crystal; space group; case; experiment; theory; remark; volume [Å³/atom]
YAl2; P63/mmc; -; -; DFT (PBEsol); -; 19.9
In7P2As4Sb; R3m, #160; -; -; GFN1-xTB (tight binding); -; 28.4
TaMoSi2P2; P4mm; -; -; AM05; -; 14.3
IrCo2Al3; Cmmm, #65; -; -; DFT (PBEsol); -; 12.0
Ga6AlAs7; I-4m2, #119; -; -; DFT (PBEsol); -; 22.7
Ga3Al3P4As2; Pmm2, #25; -; -; DFT (r2SCAN); -; 21.2
MgSe2; R-3m, #166; +3.6% isotropic strain within the (0001) plane; -; DFT (LDA); -; 25.9
Y2Sc6O; Fm-3m; -; -; SevenNet-0 (machine-learned potential); -; 23.9
CdAlSbSe; R3m, #160; -3.6% isotropic strain within the (0001) plane; -; DFT (PBEsol); -; 27.2
Pd4Mg3Al; I4/mmm; -; -; HISS+SOC; -; 15.3
ordered Sn0.5Ge0.2Si0.3; R3m, #160; at 2 GPa; -; hybrid DFT (HSE06); -; 27.0
PtSe; P4_2/mmc, #131; -; -; SG4; -; 21.2
CdHfN2; R-3m; +0.8% biaxial strain in the (0001) plane; -; DFT (r2SCAN); -; 12.8
Pd2Si3; P6_3/mmc, #194; +2.4% uniaxial strain parallel to [0001]; -; DFT (PBEsol); -; 15.7
RbKTe5; Cm, #8; -; -; PET-OMat-S (machine-learned potential); -; 40.2
In2AlGa3P6; P1, #1; -; -; SOGGA11; -; 22.2
B3N2P; I-4m2, #119; at 10 GPa; -; DFT (r2SCAN); -; 7.4
In3Ga3SSe5; Cm, #8; +1% isotropic strain within the (001) plane; -; r2SCAN+D3(BJ); -; 27.1
Cd2ScIn3O8; R-3m, #166; -; -; MACE-MPA-0+D3(BJ) (machine-learned potential); -; 13.9
RhCo4; R-3m, #166; -; -; DFT (PBEsol); -; 11.3
Sc2GaN3; I4/mmm, #139; -; -; DFT (r2SCAN); -; 10.8
Cs2PdCl6; Fm-3m; -; -; AM05; -; 29.1
ordered Mo0.5W0.5O2; P-42_1m, #113; -; -; DFT (r2SCAN); -; 11.1
yavapaiite-type BaGeP2O8; -; -; volume 12.95 Å³/atom (293 K, diffraction); TM; -; 12.8
chalcopyrite ZnSnP2; I-42d; -; -; PET-OMat-S+D3(BJ) (machine-learned potential); -; 22.3
Cu2YBiO6; R3, #146; -; -; DFT (r2SCAN); doubtful; 11.2
FePtNi; I4mm; -; -; hybrid DFT (HSE06); doubtful: it relaxed to a cell whose proportions differ from the given one's by over 8%; 13.1
BaMg4Pb2Si; P4/mmm, #123; -; -; SCAN+rVV10; -; 26.5
ZrAuGa; F-43m, #216; +0.75% uniaxial strain parallel to [001]; -; DFT (r2SCAN); -; 20.5
KHS; R3m; -; -; DFT (r2SCAN); -; 23.1
BiSbSSe2; Cm, #8; -; -; r2SCAN+D3(BJ); -; 27.3
MgAlGaSnAs4; I-4, #82; -; -; hybrid DFT (HSE06); -; 25.2